Ti3C2N (P-3m1), in the Zr3C2N lattice by PBEsol (remark: without LO-TO splitting) → highest optical phonon frequency at Γ 508 cm-1
Cd2Ag3 (Immm), uniaxially strained by -4.5% along [001], zero transverse strain by PBEsol (remark: without LO-TO splitting) → highest optical phonon frequency at Γ 166 cm-1
CdZn4Se4Te (R3m), at 1 GPa by r2SCAN (remark: without LO-TO splitting) → highest optical phonon frequency at Γ 238 cm-1
dinickel boride (I4/mcm) by HSE03 (remark: without LO-TO splitting) → highest optical phonon frequency at Γ 459 cm-1
fluorite calcium fluoride, shear strain of +2.25% between the [001] and [110] directions by PBEsol (remark: without LO-TO splitting) → highest optical phonon frequency at Γ 321 cm-1 [measured: unstrained CaF2 (fluorite, Fm-3m): highest zone-centre phonon 323 cm⁻¹ (single crystal, 300 K, Raman spectroscopy)]
LaBN2 (R-3m) by r2SCAN (remark: without LO-TO splitting) → highest optical phonon frequency at Γ 1701 cm-1
lanthanum tantalate (P2/c) by r2SCAN (remark: without LO-TO splitting) → highest optical phonon frequency at Γ 795 cm-1 [measured: LaTaO4 (P21/c): highest zone-centre phonon 832 cm⁻¹ (polycrystal, 97.5% dense, infrared reflectivity fit)]
AuBO2 (C2/c) by LDA (remark: doubtful: it relaxed to a cell whose proportions differ from the given one's by over 8%; without LO-TO splitting) → highest optical phonon frequency at Γ 1250 cm-1